Calculated properties

Calculations on As₂Cd in I4₁22 (+2% (001) biaxial strain) with CHGNet 0.3.0 (machine-learned potential) yield an energy difference ΔE with respect to the unstrained lattice of 1.274 meV per atom and an average in-plane normal stress (+ tensile, − compressive) of 0.367 GPa. With DFT-PBE, we obtain for InGa2AsBi2 in Cm (on the lattice of InAl2AsBi2) (remark: doubtful) a DOS near E_F (about ±0.2 eV) of 0.093 states/eV per atom. Calculations on Cr₂N₂NbW in P4mm with DFT-PBE yield an a of 2.999 Å, a c-axis length of 7.332 Å, a density of 10.29 g cm⁻³ and an average nearest-neighbor distance ⟨d_NN⟩ of 2.067 Å. Calculations on CaP₂Zn₂ in P-3m1 (+1% (0001) biaxial strain) with PET-MAD-S 1.6 (machine-learned potential) yield a volume per atom of 19 A^3/atom. As measured, unstrained CaP2Zn2 (P-3m1) has a volume of 19.31 Å³/atom (diffraction). Calculations on HfTiB2 in P21/m (-1% biaxial strain in the (001) plane) with PET-OMat-S (machine-learned potential) yield a volume per atom of 12 A^3/atom. With DFT (LDA), we obtain for ordered W₀.₅Mo₀.₅ in P2₁/m a volume per atom of 15 A^3/atom. With vdW-DF, we obtain for TiWO5 in I4mm a formation energy of -2.6 eV/atom. With PET-OMAD-S (machine-learned potential), we obtain for Ba2ZnTeO6 in Fm-3m (+2% biaxial strain in the (001) plane) an energy difference ΔE with respect to the unstrained lattice of 5.238 meV per atom and an average in-plane normal stress (+ tensile, − compressive) of 2.838 GPa. Calculations on C₃NbTa₂ in I4/mmm with rSCAN (remark: doubtful: it includes the strain energy of another functional's geometry) yield a formation energy of -0.7 eV/atom. With DFT-PBE, we obtain for α-Ti in P6₃/mmc a DOS near E_F (about ±0.2 eV) of 1.106 states/eV per atom, a mean Fermi speed of 2.685 10⁵ m/s, an orientationally averaged unscreened plasma frequency of 3.796 eV, a Drude plasma frequency for light polarized in the basal plane of 3.759 eV, a Drude plasma frequency for light polarized along c of 3.868 eV and a directionally averaged resistivity–mean free path product of 11.76 10⁻¹⁶ Ω m². When it is measured, the plasma energy is 2.52 eV (Drude fit by eye to infrared optical constants). With PET-OMAD-S (machine-learned potential), we obtain for ordered Ti₂In₀.₅Al₀.₅C in P-6m2 (+3% (0001) biaxial strain) a volume per atom of 15 A^3/atom. Calculations on ordered ScIn₀.₅Ga₀.₅O₃ in R3 (+1.5% (0001) biaxial strain) with AM05 yield a computed bandgap energy of 3.1 eV.